Calculated properties

1. Mg6GeO8 (No. 225): HSE computed direct gap Eg^dir 6.23 eV, computed band gap with SOC 6.22 eV, density 3.91 g/cm3, ΔE vs. competing phases 10 meV/atom
2. (112)-oriented kesterite Cu2ZnSnSe4 surface: r²SCAN surface energy σ 0.45 J/m2
3. (110)-oriented Ta3Ru5B2 surface (No. 127): r²SCAN surface energy σ 3.10 J/m2
4. Ga28Al3SbO48 (P1): HSE magnetic moment 0.00 μ_B/atom
5. Ta11NiSi24 (No. 5): r²SCAN magnetic moment 0.00 μ_B/atom
6. (112)-oriented CuAu-I ordered InGaAs2 surface (No. 115): the study of adsorption in HSE06+D4 (starting from r²SCAN's structures) energy of adsorption of CO from the D4-corrected HSE06 hybrid functional -0.40 eV
7. (10-12)-oriented Mg2ZnO3 surface (No. 164), atoms: as cut: r²SCAN+rVV10 depth of the valence band maximum below the vacuum level in semilocal DFT 4.96 eV, depth of the conduction band minimum below the vacuum level in semilocal DFT 1.05 eV
8. Rb6Co2O7 (No. 14): r²SCAN+U modulus of elasticity in shear 17 GPa, Young's modulus (Y) 44 GPa
9. (001)-oriented Th2Ge surface (No. 140): r²SCAN surface energy σ 1.34 J/m2
10. ilmenite-type MnGeO3 (R-3): r²SCAN+U mean atomic volume 10.5 Å³ per atom; vs observed: MnGeO3 (Pbca): volume = 12.07 Å³/atom (diffraction)
11. SrLaPt8B2 (P6/mmm), (10-12) surface: r²SCAN surface energy σ 1.56 J/m2
12. Bi3(Se2O5)(SeO3)3F (No. 4), Be substitutional on Se: r²SCAN, against HSE06's band edges donor ionisation energy (EC − ED) 3.26 eV, EA − EV 1.63 eV, deepest defect level measured from the nearest band edge 1.63 eV
13. KGe3AsP2 (Pmc21): r²SCAN+rVV10 incompressibility 28 GPa
14. PrNi2 (No. 227): r²SCAN density 8.82 g/cm3, ΔE vs. competing phases 32 meV/atom, DOS at EF 0.43 per eV per atom
15. Sc8OsAu2 (No. 12), temperature: 300, doping: 20: a constant relaxation time in r²SCAN with spin-orbit coupling thermopower at 300 K for electron doping of 10²⁰ cm⁻³ within the constant scattering time approximation -28 μV K⁻¹, Seebeck coefficient at 300 K and a hole concentration of 10²⁰ cm⁻³ in the constant relaxation time approximation 36 μV K⁻¹
16. PrCoGe (No. 129), without spin polarization: r²SCAN mean atomic volume 20.0 Å³ per atom; vs observed: PrCoGe (P4/nmm): volume = 19.67 Å³/atom (diffraction)
17. CuIn3P2S2 (No. 115): r²SCAN magnetic moment 0.00 μ_B/atom
18. (100)-oriented Tl2PdBr4 surface (No. 123): r²SCAN+rVV10 surface energy σ 0.19 J/m2
19. V3WO4(PO4)4 (P2): r²SCAN+rVV10 elongation of the equilibrium crystal shape 1.07, flatness of the minimum-surface-energy crystal shape 3.58, proportion of the equilibrium particle surface occupied by the dominant facet type 62 %, ⟨γ⟩_Wulff 0.704 J/m2, nanoparticle formation energy (size 5 nm) -2.368 eV/atom, degree of sphericity of the equilibrium crystal habit 0.70
20. (111)-oriented L12 Cu3Ag surface: r²SCAN WF 4.67 eV
21. InSiS3 (P-31m): DD-r²SCANH with spin-orbit coupling computed energy band gap 2.51 eV
22. Sc5TaN6 (No. 12), Ni at an interstitial site: r²SCAN binding energy Eb of one inserted Ni atom -5.56 eV, relaxation volume of one Ni interstitial 15.1 Å^3, total magnetic moment of the cell with one extra Ni atom relative to the pristine cell 0.00 Bohr magnetons
23. BaYCuS3 (No. 63), neutral missing Cu atom, copper-rich environment: r²SCAN defect formation enthalpy ΔHf 1.05 eV
24. GaGe2Sb (I-42d): HSE06 with spin-orbit coupling computed energy band gap 0.27 eV